Simulation summary

RhAuPb4 in I422, no. 97 by PBE+rVV10L -> density of states N(E) averaged over approximately EF ± 0.4 eV 0.499 states/eV per atom
La2MnCoSi2 in P-4m2 by PBEsol (remark: doubtful) -> density of states N(E) averaged over approximately EF ± 0.4 eV 0.852 states/eV per atom
ZrNi4Zn in F-43m, no. 216, substitutional titanium on the zirconium site (Ti_Zr), 1-in-4 replacement by PBEsol -> density of states N(E) averaged over approximately EF ± 0.4 eV 0.712 states/eV per atom
WHf3Se8 in Pmm2, no. 25, substitutional bismuth on the selenium site (Bi_Se) (site 4 of 4), 1-in-16 replacement by r2SCAN+rVV10 -> density of states N(E) averaged over approximately EF ± 0.4 eV 0.451 states/eV per atom
rock-salt GeC in Fm-3m by RPBE (remark: doubtful) -> density of states N(E) averaged over approximately EF ± 0.4 eV 0.367 states/eV per atom
HfW2NbO8 in P2/m, no. 10, neutral tungsten vacancy (V_W), 24-atom host supercell by PBE -> density of states N(E) averaged over approximately EF ± 0.4 eV 0.317 states/eV per atom
HfTiB4 in P6/mmm, Nb substituting for Ti, 1 in 4 by LAK -> density of states N(E) averaged over approximately EF ± 0.4 eV 0.155 states/eV per atom
CaF2-type cobalt disilicide, neutral silicon vacancy (V_Si), 24-atom host supercell by PBEsol -> density of states N(E) averaged over approximately EF ± 0.4 eV 0.437 states/eV per atom
Sn2SiGe3 in P3m1, no. 156, neutral germanium on the silicon site (Ge_Si), 24-atom host supercell by PBE+D3(BJ) -> density of states N(E) averaged over approximately EF ± 0.4 eV 0.081 states/eV per atom
NbTi3O8 in P2/m, no. 10 by GFN1-xTB (tight binding) -> density of states N(E) averaged over approximately EF ± 0.4 eV 0.331 states/eV per atom
ordered Zr0.5Ti0.5C in R-3m, no. 166, substitutional hafnium on the zirconium site (Hf_Zr), 1-in-7 replacement by PBE -> density of states N(E) averaged over approximately EF ± 0.4 eV 0.167 states/eV per atom
Sc6In2CN in Fm-3m, no. 225 by PBEsol -> density of states N(E) averaged over approximately EF ± 0.4 eV 0.333 states/eV per atom, alloy formation enthalpy from the Pm-3m parent compounds Sc3InN and Sc3InC -10.09 meV atom⁻¹
TiSn3S4Se4 in C2/m, no. 12, neutral tin on the selenium site (Sn_Se), 24-atom host supercell by PBEsol -> density of states N(E) averaged over approximately EF ± 0.4 eV 0.286 states/eV per atom
RhIrO4 in Cmmm, no. 65, neutral iridium vacancy (V_Ir), 24-atom host supercell by WC -> density of states N(E) averaged over approximately EF ± 0.4 eV 0.661 states/eV per atom
Pd6GeSi2 in P31m, no. 157, neutral palladium vacancy (V_Pd) (11-fold site), 27-atom host supercell by r2SCAN -> density of states N(E) averaged over approximately EF ± 0.4 eV 0.220 states/eV per atom
Ta3Ge2Si4 in C222, no. 21 by PBE -> density of states N(E) averaged over approximately EF ± 0.4 eV 0.305 states/eV per atom
B1 zirconium(III) nitride, substitutional fluorine on the nitrogen site (F_N), 1-in-16 replacement by PBEsol -> density of states N(E) averaged over approximately EF ± 0.4 eV 0.325 states/eV per atom
copper disulphide (CuS2) in Pa-3, no. 205 by r2SCAN -> density of states N(E) averaged over approximately EF ± 0.4 eV 0.493 states/eV per atom
CSi3 in P-4m2 by PBE -> density of states N(E) averaged over approximately EF ± 0.4 eV 0.098 states/eV per atom
AuAg5 in P-3m1, no. 164 by PBEsol (remark: doubtful) -> density of states N(E) averaged over approximately EF ± 0.4 eV 0.258 states/eV per atom
Zn3As2P4 in P-43m, no. 215 by r2SCAN -> density of states N(E) averaged over approximately EF ± 0.4 eV 0.224 states/eV per atom
ordered Ta0.25Nb0.75Se2 in P3m1, no. 156, neutral interstitial tantalum (Ta_i), 36-atom host supercell by PBE+D3(BJ) -> density of states N(E) averaged over approximately EF ± 0.4 eV 0.501 states/eV per atom
ZrNbF6 in Fm-3m, no. 225 by PBE (remark: doubtful) -> density of states N(E) averaged over approximately EF ± 0.4 eV 0.834 states/eV per atom
hexagonal close-packed nickel by PBE -> density of states N(E) averaged over approximately EF ± 0.4 eV 1.654 states/eV per atom, degree of spin polarisation around EF -69.32 %, maximum local spin moment 0.650 μ_B [expt.: Ni (Fm-3m): ordered moment 0.6 μB (for Ni, reduced to saturation at 0 K)]